First-principles data

Formula	Space group	System	Method	Remark	Result	observed
VMnFeSi	No. 216	-	r2SCAN meta-GGA	-	magnetization M 0.00 μ_B/atom	-
Na2WTcO6	No. 14	element: Tc	PBEsol+U+V	-	average linear-response Hubbard U 5.36 eV; metal–ligand Hubbard ⟨V⟩ (LR) 1.57 eV; d-orbital contribution to the valence band maximum from PBEsol+U+V 31 %	-
LiLa2Rh2	P4/mbm	-	r²SCAN+rVV10	-	V/N 22.6 Å³ per atom	-
BaF2	P4/nmm	-	r²SCAN0	-	computed smallest valence-to-conduction band separation at the same k-point 9.60 eV; crystallographic density D_x 5.41 g/cm^3; E_compound − E_competing phases 62 meV atom⁻¹	BaF2 (Fm-3m): smallest direct gap 11.0 eV (far-UV reflectance); BaF2 (fluorite, Fm-3m): density 4.83 g/cm³
LiAsSe2	No. 9	-	r2SCAN meta-GGA	-	V/N 22.7 Å³ per atom	volume 21.74 Å³/atom (100 K, diffraction)
FeCoNi2Al4	P4/mmm	-	r2SCAN meta-GGA	-	crystallographic density D_x 5.92 g/cm^3; E_coh 4.65 eV atom⁻¹	-
MnTe	P4/nmm	transition: Néel	PBE+U linear response, Monte Carlo	-	Néel temperature from linear-response theory 253 K	MnTe (phase not stated): Néel temperature 307 K (hexagonal layered magnetic-ion lattice)
SrCaMn2P4	No. 38	-	r2SCAN meta-GGA	-	crystallographic density D_x 3.66 g/cm^3; E_coh 3.96 eV atom⁻¹	-
GdH2	No. 225	-	r2SCAN meta-GGA	-	K_0 81 GPa	-
Cs2CrCl6	No. 139	-	r²SCAN+U+rVV10	the magnetic order is undecided	highest magnetic moment on any atom 2.04 μ_B; volume magnetization μ_0M 0.00 T; energy gain of the FM state over the most stable alternative spin configuration -1 meV per magnetic atom	-
LuPS4	No. 14	-	r²SCAN+rVV10	-	V/N 22.9 Å³ per atom	volume 22.95 Å³/atom (diffraction)
Pb3CdCl8	No. 166	-	vdW-DF3-opt2	-	formation energy -1.25 eV atom⁻¹	-
La2Cd3Cl12	No. 147	ISPIN = 1	r²SCAN+rVV10	-	K_0 35 GPa	-
rhombohedral GaV4Se8	-	-	DFT (PBE)	-	magnetization M 0.08 μ_B/atom	saturation moment per atom 0.06538 μB (rhombohedral distorted lacunar spinel, 1.8 K, SQUID magnetometry)
InF3	No. 167	-	r²SCAN+U	-	magnetization M 0.00 μ_B/atom	-
KMo2O6	No. 123	-	r²SCAN+U	-	highest magnetic moment on any atom 0.25 μ_B; volume magnetization μ_0M 0.00 T; Fermi-level spin polarization magnitude 0.0 %; energy gain of the FM state over the most stable alternative spin configuration -11 meV per magnetic atom	-
MgNiSn	No. 216	-	r2SCAN meta-GGA	-	magnetization M 0.00 μ_B/atom	-
ZrMo2GaC2	No. 194	-	r2SCAN meta-GGA	-	magnetization M 0.00 μ_B/atom	-
YbHfTa3Ge4	No. 4	-	r2SCAN meta-GGA	-	formation energy -0.61 eV atom⁻¹	-
chalcopyrite ZnGeP2	No. 122	-	DD-RSH-CAM with spin-orbit coupling	-	computed DD-RSH-CAM direct–fundamental gap difference E_g,dir − E_g 0.09 eV	-
ScRhF6	No. 148	-	r2SCAN meta-GGA	-	crystallographic density D_x 4.12 g/cm^3; E_compound − E_competing phases 22 meV atom⁻¹; E_coh 4.85 eV atom⁻¹	-
Mn2ScO5(OH)	No. 8	-	r²SCAN+rVV10	-	V/N 9.3 Å³ per atom	-
C14 WBe2	P63/mmc	no spin	r2SCAN meta-GGA	-	K_0 228 GPa	-
FeSbOF6	No. 9	-	PBE+U	-	highest magnetic moment on any atom 3.95 μ_B; volume magnetization μ_0M 0.00 T; energy gain of the FM state over the most stable alternative spin configuration -24 meV per magnetic atom	-
Li4Hf2Se3S3	No. 189	-	DFT (PBE)	-	V/N 19.5 Å³ per atom	-
(S2F3)(AsF6)	P21	-	r²SCAN+D4	-	V/N 15.3 Å³ per atom	-
Ba2IrSi5	Amm2	-	DFT (PBE)	-	magnetization M 0.00 μ_B/atom	-
Ba2Ga3Si	No. 191	-	r2SCAN meta-GGA	-	formation energy -0.58 eV atom⁻¹	-
K13Fe4O17	No. 2	-	r²SCAN+U	-	V/N 17.6 Å³ per atom	-
MnAlSi	No. 129	-	r²SCAN+rVV10	-	magnetization M 0.71 μ_B/atom	-
B1 YN	-	-	r²SCAN+rVV10	-	V/N 14.6 Å³ per atom	volume 14.50 Å³/atom (diffraction)
pyrite-type ZnS2	-	-	DFT (PBE)	-	formation energy -0.37 eV atom⁻¹	-